PBEsol predicts that a freestanding sheet of AlSe has a softest optical mode frequency at q = 0 (negative if unstable) of 57.34 cm⁻¹.

MACE-MPA-0 (machine-learned potential) gives V8Mo (space group I4/mmm) a softest optical mode frequency at q = 0 (negative if unstable) of 145.6 cm⁻¹.

PBEsol gives Ti3SbO2 (space group No. 164) (at p = 3 GPa) an electronic density of states near the Fermi level (within about 0.2 eV) of 0.817 states/eV per atom.

DD-r²SCANH predicts that ScNbO4 (space group I41/amd) has a computed Eg (direct) of 5.846 eV. As measured, ScNbO4 (P2/c) has an optical gap of 4.8 eV (from a fit with excitons, not a Tauc plot, at room temperature, by diffuse reflectance, on a powder).

r²SCAN predicts that Hf2PdNi3Al2 (space group P3m1) has a formation enthalpy of -0.7 eV per atom.

SevenNet-l3i5 (machine-learned potential) predicts that NbTi6Mo (space group No. 123) has a formation enthalpy of -0.1 eV per atom.

PBEsol gives Ni4InSn2Sb (space group Pmm2) a volume of 16 A^3/atom.

r²SCAN predicts that ZrCrSi4C6 (space group No. 25) (uniaxial strain ε = -1% along [001]) has an electronic density of states near the Fermi level (within about 0.4 eV) of 0.142 states/eV per atom, a DOS spin polarization near EF of 58.47 %, a highest spin moment of any atom of 2.108 μB, an energy difference ΔE with respect to the unstrained lattice of 0.908 meV/atom and a stress along the uniaxial loading direction (positive for tension) of -2.514 GPa.